{"compound": "CsNO3", "space_group": "R3m", "method": "r2SCAN+rVV10", "formation energy [eV/atom]": -1.12, "measured": "CsNO3 (P31): formation enthalpy -1.05 eV/atom (298 K)"}
{"compound": "Ba₂(O₂)₂·H₂O", "space_group": "Fmm2", "method": "r2SCAN", "volume [Å³/atom]": 14.7}
{"compound": "GeSiO4", "space_group": "P3121", "method": "r2SCAN", "depth of the self-trapped hole's level [eV]": 2.15, "hole self-trapping energy [eV]": 0.80}
{"compound": "WPt₃", "space_group": "P3̄m1", "method": "r2SCAN", "volume [Å³/atom]": 15.4}
{"compound": "CdGeI₄", "space_group": "P3̄m1", "method": "r2SCAN+rVV10", "bulk modulus [GPa]": 19}
{"compound": "MoNiP6", "space_group": "C2/m", "system": "(001) surface", "method": "r2SCAN", "remark": "perhaps lowered by a distortion", "surface energy [J/m2]": 0.80}
{"compound": "Na₆CrO₄(O₂)₂", "space_group": "Pmn2₁", "method": "r2SCAN", "formation energy [eV/atom]": -1.57}
{"compound": "Ba2Ir", "space_group": "P63/mmc", "system": "(10-12) surface", "method": "r2SCAN+rVV10", "surface energy [J/m2]": 0.30}
{"compound": "Y4Rh3Pt9", "space_group": "Pm-3m", "method": "r2SCAN", "remark": "the magnetic order is undecided", "net magnetic moment [μB/atom]": 0.00}
{"compound": "Hf₂Ta₄C₅", "space_group": "C2", "method": "r2SCAN", "bulk modulus [GPa]": 255}
{"compound": "Li₂MgSnSe₄", "space_group": "I4̄2m", "method": "QSGW with the vertex", "band gap by QSGW with the vertex [eV]": 3.44, "least direct gap by QSGW with the vertex [eV]": 3.44, "measured": "Li2MgSnSe4 (orthorhombic diamond-like, Pmn21): band gap 2.62 eV (powder, 300 K, UV-vis-NIR diffuse reflectance); Li2MgSnSe4 (orthorhombic): band gap 2.62 eV"}
{"compound": "calcite-type magnesium carbonate", "system": "Ni interstitial defect (Niᵢ)", "method": "the study of a defect (r2SCAN, against HSE06's band edges)", "defect's formation energy in mid-gap, under the growth that favours it [eV]": 4.43, "mid-gap cost of interstitial Ni from its element [eV]": 4.43}
{"compound": "Zr₂Ta₃Hg₂C₄", "space_group": "P3̄m1", "method": "r2SCAN", "volume [Å³/atom]": 14.4}
{"compound": "Cr₃SbO₆", "space_group": "P2/c", "method": "r2SCAN+U", "largest atomic moment [μB]": 2.41, "magnetisation [T]": 0.00, "lead of parallel spins over the best other order [meV per magnetic atom]": -49}
{"compound": "HfTi₁₄Sn₄TcO₄₀", "space_group": "P1̄", "method": "r2SCAN", "density [g/cm³]": 5.22, "energy above competing phases [meV/atom]": 32, "cohesive energy [eV/atom]": 6.36}
{"compound": "Li₄HfZrO₆", "space_group": "C2", "method": "HSE06", "computed band gap [eV]": 5.80}
{"compound": "Rh7Ga2As3", "space_group": "R-3m", "system": "(0001) surface", "method": "r2SCAN", "adsorption energy of whole CH4 in r2SCAN [eV]": -0.16}
{"compound": "Fe₂Ga", "space_group": "I4/mmm", "method": "r2SCAN", "formation energy [eV/atom]": -0.10}
{"compound": "Zn₂NCl", "space_group": "P3̄m1", "method": "r2SCAN+D4", "shear modulus [GPa]": 22, "Young's modulus [GPa]": 56}
{"compound": "(133̄) Sc₃Ti₃N₅ surface", "space_group": "C2/m", "method": "PBEsol", "work function [eV]": 3.02}
{"compound": "ScTiCN", "space_group": "P4/mmm", "method": "r2SCAN", "bulk modulus [GPa]": 233}
{"compound": "Hf₉Ta₇N₂₄", "space_group": "R3̄", "method": "r2SCAN", "formation energy [eV/atom]": -1.58}
{"compound": "Sr3Nb2O8", "space_group": "R-3m", "method": "HSE06", "computed band gap [eV]": 5.82}
{"compound": "(101̄0) KSnP surface", "space_group": "P6₃mc", "method": "r2SCAN+rVV10", "work function [eV]": 3.06}